crystal; space group; system; method; remark; result; experimental value
rhombohedral Cr1 N3 Nb1 W1; R32, rhombohedral; -; SCAN; -; "electronic density of states near the Fermi level (within about 0.4 eV) 0.337 states/eV per atom; spin polarization P close to the Fermi level 72.72 %; maximum local spin moment 2.245 Bohr magnetons"; -
tetragonal C1 N1 Nb1 Zr1; P4mm, tetragonal; under uniaxial strain of -1.5% in the [001] direction; revPBE; -; electronic density of states near the Fermi level (within about 0.4 eV) 0.375 states/eV per atom; -
monoclinic Se1 Te7 W4; Pm, monoclinic; shear strain of +2.25% between the [001] and [010] directions; LDA; -; electronic density of states near the Fermi level (within about 0.4 eV) 0.292 states/eV per atom; -
hexagonal Al3 C5 Zr3; P63/mmc, hexagonal; -; PBE; -; electronic density of states near the Fermi level (within about 0.4 eV) 0.095 states/eV per atom; -
trigonal C5 Ge1 Sn6; P3m1, trigonal; at a pressure of 8 GPa; revTPSS; -; electronic density of states near the Fermi level (within about 0.4 eV) 0.146 states/eV per atom; -
monoclinic Nb1 O8 Ti3; P2/m, monoclinic; shear strain of +1.5% between the [010] and [001] directions; RPBE; doubtful; electronic density of states near the Fermi level (within about 0.4 eV) 0.343 states/eV per atom; -
MnFe2Ru2Ni7; Pmmm; -; LDA; -; "electronic density of states near the Fermi level (within about 0.4 eV) 1.300 states/eV per atom; spin polarization P close to the Fermi level -1.05 %; maximum local spin moment 2.647 Bohr magnetons"; -
Rh3O4; Fd-3m; -; WC; -; electronic density of states near the Fermi level (within about 0.4 eV) 0.862 states/eV per atom; -
B19 MgCd; -; -; PBEsol; -; "electronic density of states near the Fermi level (within about 0.4 eV) 0.298 states/eV per atom; polarization-averaged intraband plasma energy 6.931 eV; ρ0λ averaged over transport directions 12.22 10⁻¹⁶ Ω m²"; -
Hf3Ti5Si8; Pmm2; at 10 GPa; PBEsol; -; electronic density of states near the Fermi level (within about 0.4 eV) 0.503 states/eV per atom; -
cubic Cr2 Ni1 O4; Fd-3m, cubic; uniaxial ε_[001] = -2.25%, ε⊥ = 0; BLYP; -; "electronic density of states near the Fermi level (within about 0.4 eV) 0.474 states/eV per atom; spin polarization P close to the Fermi level 97.28 %; maximum local spin moment 2.609 Bohr magnetons"; unstrained Cr2 Ni1 O4 (Fddd): ordered moment 1.83 μB (for Ni, 2 K, neutron powder diffraction)
tetragonal Co3 Ni1 Si8; I4/mmm, tetragonal; (001) plane strained biaxially by +2%; LDA; -; electronic density of states near the Fermi level (within about 0.4 eV) 0.293 states/eV per atom; -